Li2TeO4 (P21/c), no spin | r²SCAN+rVV10 | density: 4.73 g/cm^3 | E_coh: 4.16 eV atom⁻¹; vs observed: Li2TeO4 (tetragonal, distorted inverse spinel, P4122): density 4.48 g/cm³ (measured density)
Ba1 O6 Te1 Ti1 (P312) | r2SCAN meta-GGA | V/N: 15 Å³/atom
Al1 Li3 Sb2 (I-42d) | r2SCAN meta-GGA | density: 3.59 g/cm^3 | energy above the convex hull of competing phases: -17 meV/atom | E_coh: 2.84 eV atom⁻¹
Ga1 Ir2 (P2/m) | r2SCAN meta-GGA | bulk modulus K: 281 GPa
wurtzite boron phosphide | r²SCAN+rVV10 | density: 2.98 g/cm^3 | energy above the convex hull of competing phases: 14 meV/atom | E_coh: 5.41 eV atom⁻¹; vs observed: BP (F-43m): cohesive energy 5.14 eV per atom (with the zero-point energy taken out); BP (cubic, F-43m): density 2.9 g/cm³ (298 K)
Cu6PtO8 (Immm) | r²SCAN+U | bulk modulus K: 128 GPa
MgRhSn2 (Cmcm), (170) surface | r2SCAN meta-GGA | surface energy σ: 0.8 J m⁻²
C8 Hf2 Sc6 W1 (Cm), interstitial He | r2SCAN meta-GGA (remark: in a cell of 17 atoms) | binding energy of a single interstitial He atom: -0.66 eV | relaxation volume Ω_rel of an interstitial helium atom: 2.6 Å³